Computed values

GGA-PBEsol predicts that Ru3Co4Ni (Amm2) (on the lattice of Fe3Co4Ni) has a magnetic moment of 0.54 μB/atom.
LDA predicts that Fe2Co2Ni (R3m) has a magnetic moment of 1.64 μB/atom.
PBE+U predicts that CdHgO₇V₂ (Ima2, no. 46) has a magnetic moment of 0.00 μB/atom.
r²SCAN gives CFe₃Zn (Pm-3m, no. 221) a magnetic moment of 1.32 μB/atom.
WC predicts that BiFeMoP (P3m1, no. 156) has a magnetic moment of 0.34 μB/atom.
GGA-PBE predicts that AsCu₂Mn₂Sb (P2₁/m, no. 11) (under uniaxial strain of -4.5% in the [100] direction, other dimensions fixed) has a magnetic moment of 1.19 μB/atom.
PBE+U gives K₂Mn₂O₇Si₂ (P-31m, no. 162) a magnetic moment of 0.00 μB/atom.
LDA (VWN) gives Mn3AlC (Pm-3m) (spins ferromagnetic) a magnetic moment of 0.75 μB/atom. In the lab, Mn3AlC (Pm-3m) shows a saturation moment per atom of 0.726 μB (powder, 77 K, Faraday balance).
GGA-PBE gives Co₄LaP₄Y (C2/m, no. 12) (+2% equibiaxial strain in (001), other strain components zero) a magnetic moment of 0.32 μB/atom.
GGA-PBE gives F₆K₂MnNa (I4/mmm, no. 139) (-2.4% biaxial strain parallel to (001)) a magnetic moment of 0.40 μB/atom.
r²SCAN predicts that In₂K₂O₇V₂ (P1, no. 1) has a magnetic moment of 0.31 μB/atom.
GGA-PBEsol gives AlBi₂FeO₆ (R3, no. 146) (+3% biaxial strain parallel to (0001)) (remark: not the ground state) a magnetic moment of 0.50 μB/atom.
GGA-PBEsol gives tetragonal La₄Ni₃O₁₀ (-1.6% biaxial strain parallel to (001)) (remark: doubtful) a magnetic moment of 0.01 μB/atom.
GGA-PBE gives CoMnSn₂ (P2/m, no. 10) a magnetic moment of 0.68 μB/atom.
GGA-PBE gives Fe2SSe (I212121) (on the lattice of Mn2SSe) a magnetic moment of 0.00 μB/atom.
GGA-PBE predicts that AgNi (P4/mmm, no. 123) has a magnetic moment of 0.15 μB/atom.